{"formula": "lanthanum oxybromide (LaOBr)", "sg": "P4/nmm, #129", "xc": "HSE06 hybrid DFT", "theoretical smallest direct gap [eV]": 5.29, "experiment": "band gap = 5.35 eV (powder, diffuse reflectance)"}
{"formula": "alpha-lead(II) oxide", "xc": "HSE06+D3", "theoretical smallest direct gap [eV]": 3.31, "density ρ [g/cm3]": 9.69, "energy above the convex hull of competing phases [meV per atom]": -173, "experiment": "smallest direct gap = 2.84 eV (300 K, optical absorption), density = 9.14 g/cm³ (litharge, printed as specific gravity)"}
{"formula": "BaAgAs", "sg": "P6₃/mmc, #194", "xc": "HSE06 hybrid DFT", "theoretical smallest direct gap [eV]": 0.69}
{"formula": "Bi₅O₇I", "sg": "C2/m, #12", "xc": "HSE06+D3", "theoretical smallest direct gap [eV]": 3.83, "theoretical E_g^SOC [eV]": 3.31, "density ρ [g/cm3]": 9.07, "energy above the convex hull of competing phases [meV per atom]": 7, "experiment": "Bi5O7I (orthorhombic, Ibca): band gap = 2.59 eV (powder, UV-Vis diffuse reflectance)"}
{"formula": "Ba₂SnCl₆", "sg": "P31m, #157", "xc": "HSE06 hybrid DFT", "theoretical smallest direct gap [eV]": 5.00}
{"formula": "Tl₂HgSnS₄", "sg": "I4̄2m, #121", "xc": "HSE06 hybrid DFT", "theoretical smallest direct gap [eV]": 1.50}
{"formula": "CsLu₂F₇", "sg": "Cmmm, #65", "xc": "HSE06 hybrid DFT", "theoretical smallest direct gap [eV]": 8.78}
{"formula": "Cs3NiO2(O2)2", "sg": "P-1", "xc": "r2SCAN+U", "theoretical smallest direct gap [eV]": 0.62}
{"formula": "NiRhO(PO4)", "sg": "C2/c", "xc": "r2SCAN+U", "theoretical smallest direct gap [eV]": 1.31}
{"formula": "NO₂I", "sg": "P4bm, #100", "xc": "HSE06 hybrid DFT", "theoretical smallest direct gap [eV]": 2.53}
{"formula": "SrAl₂Se₄", "sg": "Ama2, #40", "xc": "HSE06 hybrid DFT", "theoretical smallest direct gap [eV]": 4.01}
{"formula": "AgTe2I", "sg": "P21/c", "xc": "HSE06 hybrid DFT", "theoretical smallest direct gap [eV]": 1.72}